DFT results

SZn (No. 186), +0.5% uniaxial deformation along [1-100] | r2SCAN meta-GGA | computed band gap 2.69 eV; vs experimental value: unstrained SZn (cubic, F-43m): band gap 3.68 eV (298 K)
Pd3TeS3Se2 (P3m1) | r2SCAN+rVV10+SOC | computed band gap 0.00 eV
ordered Sc0.25In0.75N (No. 215) | HSE06 hybrid DFT | enthalpy of formation -0.37 eV per atom
CaPt3Al2 (P6/mmm) | HSE06 hybrid DFT | enthalpy of formation -1.19 eV per atom
AsRhTe (No. 31) | HSE06 hybrid DFT | average DOS within approximately ±0.2 eV of the Fermi level 0.039 states/eV per atom
L21 AlCo2Cr | GGA-PBEsol | total magnetic moment per atom 0.75 Bohr magnetons per atom; vs experimental value: saturation moment per atom 0.388 μB
Au5Sc (No. 216) | r2SCAN meta-GGA | average DOS within approximately ±0.2 eV of the Fermi level 0.569 states/eV per atom | shear modulus (VRH average) 26.91 GPa | E_Hill 75.84 GPa | single-crystal elastic constant C11 170.6 GPa | single-crystal elastic constant C12 123.2 GPa | single-crystal elastic constant C44 29.30 GPa
Al3P2Sb (No. 119), +1% uniaxial deformation along [001] | r2SCAN meta-GGA | computed band gap 1.21 eV
Pd3PtSc2 (No. 166) | r2SCAN meta-GGA | volumetric mass density 9.730 g cm⁻³ | mean nearest-neighbour distance 2.770 Å | a 5.225 Å | c-axis lattice parameter 13.09 Å | mean Pd-site bond distance (CN = 12) 2.860 Å
cubic Al3Ti | PET-OMat-S (machine-learned potential) | lowest zone-centre optic mode frequency (negative when imaginary) 248.4 cm-1
AgRbSi2 (No. 123) | AM05 (remark: without LO-TO splitting) | maximum zone-center phonon frequency (no LO-TO splitting) 680 cm-1
Ga2P2Sr (No. 194), constrained to the SrAl2P2 lattice | GW (G₀W₀@r2SCAN) | computed lowest direct band-gap energy E_dir 1.298 eV
BaCa2IrLa (No. 123), constrained to the BaCa2LaNi lattice | GGA-PBEsol | c-axis resistivity scaling figure of merit (ρ0λ) 26.80 10⁻¹⁶ Ω m²
NiGa2S4 (C2/m) | r2SCAN+rVV10 | enthalpy of formation -0.81 eV per atom
GaK3O8P2 (No. 12) | r2SCANh | computed lowest direct band-gap energy E_dir 6.406 eV
BN (F-43m), +2.4% uniaxial strain along [001] | HSE06 hybrid DFT | computed lowest direct band-gap energy E_dir 10.39 eV | elastic strain energy 8.047 meV/atom | uniaxial stress (tension positive) 18.58 GPa; vs experimental value: BN (hexagonal (h-BN), P63/mmc): smallest direct gap 6.45 eV (film, doped, 300 K, photocurrent excitation spectroscopy)
AsAuBaSr (No. 216) | DFT-LDA | enthalpy of formation -0.96 eV per atom
AuNi2Sr2 (No. 71) | GGA-PBEsol | polycrystalline longitudinal sound velocity 3.661 km s⁻¹ | aggregate shear-wave velocity VS 1.913 km s⁻¹ | Debye temperature derived from elastic moduli 230.9 K
PtTa (No. 63) | HSE06 hybrid DFT | K0 256 GPa
RbCuS (Cmcm) | LDA+U | computed lowest direct band-gap energy E_dir 1.929 eV
Cu5SbSn (No. 123) | DFT-LDA | atomic volume 14.9 A^3/atom
Ir2NbRu4Ta (No. 139) | r2SCAN meta-GGA (remark: without LO-TO splitting) | maximum zone-center phonon frequency (no LO-TO splitting) 238 cm-1
AuSiY (No. 187) | r2SCAN meta-GGA (remark: doubtful: it relaxed to a cell whose proportions differ from the given one's by over 8%) | atomic volume 20.8 A^3/atom; vs experimental value: AuSiY (P63mc): volume 20.03 Å³/atom (diffraction)
AuIn2PtTi2 (No. 187) | BEEF-vdW | average DOS within approximately ±0.2 eV of the Fermi level 0.896 states/eV per atom
NiRhTi2 (No. 123) | PET-OMat-S (machine-learned potential) | enthalpy of formation -0.55 eV per atom
Gd3ScO (Pm-3m) | GGA-PBEsol (remark: not the ground state) | a 4.827 Å | volumetric mass density 7.866 g cm⁻³ | mean nearest-neighbour distance 2.613 Å | shortest Gd–neighbor distance in the first coordination shell 2.413 Å | distance from Gd to its farthest first-shell neighbor 2.413 Å
CaF6K2Zn (No. 225) | PBEsol+D3 | enthalpy of formation -3.06 eV per atom
Cd6Se3TeS2 (P31m) | HISS | computed band gap 2.16 eV
H2HfSe (No. 160) | DFT-LDA (remark: doubtful: the gap is so narrow that the bands may be inverted) | electron band mass 0.30 m₀
1T-HfS2 (No. 164), -3% uniaxial deformation along [11-20] | rev-vdW-DF2 | elastic strain energy 9.272 meV/atom | uniaxial stress (tension positive) -4.497 GPa
Ag2SiSe3 (P21/c), on the lattice of Ag2SiS3 | HSEsol+SOC | computed band gap 1.62 eV
AgCuSiTe4Zn (No. 82) | r2SCAN meta-GGA | computed band gap 0.45 eV